When C$_{12}$H$_{18}$BBrN$_{3}$P (P$\bar{1}$) is calculated with HSE06, the calculated band gap is 4.32 eV. When Ca2PdIn3 (Pmm2) is calculated with r²SCAN, the wavelength (dip in reflectance) is 670 nm and the reflectance (dip in reflectance) is 57 %. We ran r²SCAN on HfIn$_{2}$O$_{8}$Te (Cmmm) and found that its mean Bader basin volume (In) is 11.4 Å³, its mean Bader basin volume (Hf) is 10.3 Å³, its mean Bader basin volume (Te) is 8.6 Å³ and its mean Bader basin volume (O) is 13.6 Å³. We ran r²SCAN on AgAu$_{4}$Pt (Cmmm) and found that its nearest neighbours (Pt–Au) is 2.83 Å and its nearest neighbours (Ag–Au) is 2.85 Å. When C14 Be$_{2}$V (P6$_{3}$/mmc) is calculated with r²SCAN, the width of hyperbolic range is 0.00 eV and the mean interband ε2 from 800 to 2500 nm is 45. When C$_{17}$H$_{19}$NO$_{2}$ (P2$_{1}$) is calculated with r²SCAN+rVV10, the electron mass (at 13° from a) is 2.9 m_e and the electron mass (at 13° from the normal to the ab plane) is 6.4 m_e. Experimentally, Ni11Zr9 (I4/m) has a volume of 16.13 Å³/atom (diffraction). When Ni$_{11}$Zr$_{9}$ (I4/m) is calculated with r²SCAN, the volume is 15.9 Å³ per atom. When I$_{3}$K$_{5}$O$_{2}$Rb$_{2}$ (I4/mmm) is calculated with r²SCAN+rVV10, the mean Bader basin volume (Rb) is 30.1 Å³, the mean Bader basin volume (K) is 21.7 Å³, the mean Bader basin volume (O) is 21.5 Å³ and the mean Bader basin volume (I) is 59.2 Å³. When CCo$_{2}$La$_{2}$Sn$_{2}$ (C2/m) is calculated with r²SCAN, the nearest neighbours (Co–C) is 1.71 Å, the nearest neighbours (Co–Sn) is 2.54 Å and the nearest neighbours (La–C) is 2.80 Å. We ran r²SCAN+rVV10 on Ag$_{2}$Br$_{9}$CdCs$_{3}$ (P$\bar{3}$m1) and found that its reflectance (450 nm) is 6 %, its reflectance (550 nm) is 1 %, its reflectance (633 nm) is 11 % and its reflectance (650 nm) is 12 %. When Y6RuGa2 (P-62m) is calculated with r²SCAN, the electrons per atom (filled shells, Y 4d) is 2.0, the band centre from the Fermi level (filled shells, Y 4d) is -1.41 eV, the electrons per atom (filled shells, Ru 4d) is 7.5, the band centre from the Fermi level (filled shells, Ru 4d) is -1.91 eV, the electrons per atom (filled shells, Ga 4s) is 1.2 and the band centre from the Fermi level (filled shells, Ga 4s) is -6.08 eV. We ran r²SCAN on BaInSr (Pnma) and found that its plasma frequency is 1.61 eV, its rms Fermi velocity is 1.78 ×10⁵ m/s, its resistivity times mean free path is 38.3 ×10⁻¹⁶ Ω m², its lowest plasma frequency is 1.31 eV, its highest plasma frequency is 1.87 eV and its resistivity times mean free path along best axis is 27.5 ×10⁻¹⁶ Ω m².